* Y2CoPtB (P4/mmm), biaxially strained by +3% in the (110) plane: r2SCAN volume per atom 19.0 Å³ per atom
* BiSe (Fm-3m): LDA (remark: without LO-TO splitting) highest Γ-point phonon frequency 112 1/cm [measured: BiSe (P-3m1): highest zone-centre phonon 156 cm⁻¹ (single crystal, Raman at room temperature)]
* BaBr3 (P-1): HSE06 computed band gap 2.95 eV
* PdIn (Pm-3m), -2% biaxial strain in the (111) plane: TM D(E) averaged from about 0.2 eV below to about 0.2 eV above E_F 0.316 states/eV per atom, mean Fermi speed 10.81 10⁵ m/s, ΔE vs. the undeformed cell 11.20 meV/atom, mean biaxial stress (tension positive) -5.530 GPa
* SrNiCuSi (R3m): SCAN computed band gap 0.00 eV
* TiMo2SiC4 (P3m1): HSEsol volume per atom 11.9 Å³ per atom
* TiIrCu (Cmcm), P = 7.5 GPa: r2SCAN computed band gap 0.00 eV
* TaMo2Pt (P4_2/mmc): HSE06 D(E) averaged from about 0.2 eV below to about 0.2 eV above E_F 0.896 states/eV per atom